{"compound": "Ag3ClF2", "space_group": "I4/mmm, tetragonal", "method": "DFT (PBEsol)", "formation energy [eV/atom]": -0.71}
{"compound": "MgSnO2", "space_group": "P2_1/m, monoclinic", "system": "(010) surface plane, t_film = 3.6 Å", "method": "HSE06@PBE", "ionization energy [eV]": 5.51}
{"compound": "Ti2FeCo", "space_group": "P4/mmm, tetragonal", "system": "Mn dopant on a Co site, 25% Mn doping", "method": "r2SCAN meta-GGA", "density of states within about 0.4 eV of the Fermi level [states/eV per atom]": 0.471, "spin polarisation near the Fermi level [%]": 35.50, "net spin moment of the cell [μB]": 2.262, "largest spin moment on one atom [μB]": 1.258}
{"compound": "ordered PtGe0.5Si0.5", "space_group": "Pmn2_1, orthorhombic", "system": "(100) surface plane, t_film = 7.3 Å", "method": "PET-OMat-S (machine-learned potential)", "surface energy [J/m2]": 1.18}
{"compound": "chalcopyrite AgInSe2", "space_group": "I-42d, tetragonal", "system": "Cd dopant on an In site, 1 out of 8", "method": "PET-OMat-S+D3(BJ) (machine-learned potential)", "substitution energy [eV]": 0.56}
{"compound": "alpha-ThSi2", "system": "(110) surface plane, t_film = 7.2 Å", "method": "r2SCAN meta-GGA", "surface energy [J/m2]": 0.97}
{"compound": "NiB", "space_group": "Cmcm", "system": "neutral B vacancy, 24-atom cell, B-rich", "method": "DFT-LDA", "remark": "doubtful: it includes the strain energy of another functional's geometry", "formation energy [eV]": 0.39}
{"compound": "BaTeO3", "space_group": "P2_1/m, monoclinic", "system": "(001) surface plane, t_film = 6.8 Å", "experimental value": "BaTeO3 (P21/m): optical gap 3.8 eV (from a Tauc plot for direct transitions, at an unstated temperature, by diffuse reflectance, on a powder)", "method": "DFT (PBEsol)", "calculated band gap [eV]": 3.66}
{"compound": "MgZnO2", "space_group": "Pmmn", "system": "(010) surface, 6.4 Å film", "method": "DFT (PBEsol)", "electron affinity [eV]": 3.02}
{"compound": "tetragonal γ-LiAlO2", "system": "(001) surface plane, t_film = 14.1 Å", "method": "HSE06 hybrid DFT", "ionization energy [eV]": 7.51}
{"compound": "wurtzite ZnSe", "system": "(11-20) surface plane, t_film = 4.0 Å", "experimental value": "ZnSe (F-43m): surface energy 0.6 J/m² ((110) face, fracture energy, fracture experiments)", "method": "DFT (PBEsol)", "surface energy [J/m2]": 0.32}
{"compound": "Si", "experimental value": "volume 20.02 Å³/atom (300 K, diffraction)", "method": "SevenNet-0 (machine-learned potential)", "volume [Å³/atom]": 20.4}
{"compound": "Hf2Sn2S3Se5", "space_group": "Cm", "system": "sheet, 2 layers", "method": "r²SCAN+D3(BJ)", "hole mass (harmonic mean over directions) [m_e]": 0.356}
{"compound": "InTe", "space_group": "Fm-3m", "system": "(001) surface, 15.4 Å film", "method": "DFT (PBEsol)", "work function [eV]": 4.40}
{"compound": "PdPb2", "space_group": "I4/mcm, tetragonal", "system": "Ag dopant on a Pd site, 1 out of 8", "method": "WC", "density of states within about 0.4 eV of the Fermi level [states/eV per atom]": 0.460}
{"compound": "alpha-TiO", "space_group": "C2/m, monoclinic", "system": "(100) surface plane, t_film = 16.7 Å", "method": "WC", "remark": "doubtful: it includes the strain energy of another functional's geometry", "surface energy [J/m2]": 2.41}